Computed values

Crystal; Symmetry; Case; Theory; Remark; Result; lab value
RhNiCu2; Fm-3m; -; PBEsol; without LO-TO splitting; top optical phonon 256 cm⁻¹; -
Ni3Sn2Pb intermetallic; R32, no. 155; -; PBEsol; -; lowest optical phonon at the zone centre (negative if imaginary) 76.74 cm⁻¹; -
Ti4V; I4/m; -; SevenNet-l3i5 (machine-learned potential); without LO-TO splitting; top optical phonon 191 cm⁻¹; -
tungsten niobium carbide W3NbC4; Cmm2, no. 35; -; PBEsol; -; "density of states within about 0.2 eV of the Fermi level 0.370 states/eV per atom; shear modulus (Hill average) 241.3 GPa; Young's modulus (Hill average) 595.9 GPa; Poisson's ratio (Hill average) 0.235; longitudinal speed of sound in a polycrystal 7.139 km/s; transverse speed of sound in a polycrystal 4.203 km/s"; -
Cs2NaInCl4; P2/m; -; r2SCAN; -; mean electron mass 0.70 electron masses; -
NaYSeTe; R3m, no. 160; -; PBEsol; -; energy of formation -1.50 eV per atom; -
Fr2RhF5; P4/mmm; -1% biaxial strain in the (001) plane; r2SCAN+D3(BJ); -; "largest spin moment on one atom 0.000 μB; energy relative to the unstrained cell 0.618 meV/atom; mean in-plane stress, positive in tension -0.435 GPa"; -
TiSiC2; P-4m2, no. 115; -; PBEsol; -; mean electron mass 0.50 electron masses; -
scandium lead tin oxide Sc2PbSnO6; R3, no. 146; biaxial ε_∥ = +2%, (0001) plane; SG4; -; "energy relative to the unstrained cell 8.800 meV/atom; mean in-plane stress, positive in tension 5.666 GPa"; -
RuNiCuAl3 intermetallic; Amm2, no. 38; -; MACE-MPA-0 (machine-learned potential); -; "shear modulus (Hill average) 61.11 GPa; Young's modulus (Hill average) 160.9 GPa; Poisson's ratio (Hill average) 0.317; longitudinal speed of sound in a polycrystal 5.999 km/s; transverse speed of sound in a polycrystal 3.108 km/s; elastic Debye temperature 437.1 K"; -
potassium silver oxide KAgO2; C2/m, no. 12; -; SCAN; -; mean electron mass 0.89 electron masses; -
Lu3RhNi2 intermetallic; P4/mmm, no. 123; -; PBEsol; without LO-TO splitting; top optical phonon 156 cm⁻¹; -
CdZnSe2; Pmn21; -; PBEsol; -; volume 25.1 Å³ per atom; -
wurtzite boron phosphide; -; (0001)-plane biaxial strain: -3%, cell clamped out of plane; r2SCAN; -; calculated band gap 0.74 eV; unstrained BP (F-43m): band gap = 2.0 eV (300 K)
Ta2NbV3 intermetallic; R-3m, no. 166; -; HSE06; -; bulk modulus 216 GPa; -
cesium niobium iodide CsNbI6; R-3m, no. 166; -; PET-MAD-S 1.6 (machine-learned potential); -; volume 48.1 Å³ per atom; -
CsRbSb2F8; C2, no. 5; -; PBEsol; -; energy of formation -2.53 eV per atom; -
MnCo intermetallic; Pmma, no. 51; under 2 GPa; HSE06; -; "density of states within about 0.2 eV of the Fermi level 0.428 states/eV per atom; mean Fermi velocity 5.771 10⁵ m/s"; -
SnSi4C5; I-4, no. 82; -; GFN1-xTB (tight binding); without LO-TO splitting; top optical phonon 784 cm⁻¹; -
CsRbLi2SnSe4; P2; -; PBEsol; without LO-TO splitting; top optical phonon 363 cm⁻¹; -
zirconium titanium hafnium nitride ZrTiHfN3; Imm2, no. 44; -; LDA; -; density of states within about 0.2 eV of the Fermi level 0.384 states/eV per atom; -
WCuAl intermetallic; Fmmm, no. 69; -; r2SCAN+rVV10; -; density of states within about 0.2 eV of the Fermi level 0.401 states/eV per atom; -
barium strontium tin sulfide Ba3SrSn2S8; C2, no. 5; -; MACE-MPA-0 (machine-learned potential); -; bulk modulus 28 GPa; -
zirconium niobium boride Zr2NbB6; P6/mmm, no. 191; -; HSE06; -; density of states within about 0.2 eV of the Fermi level 0.181 states/eV per atom; -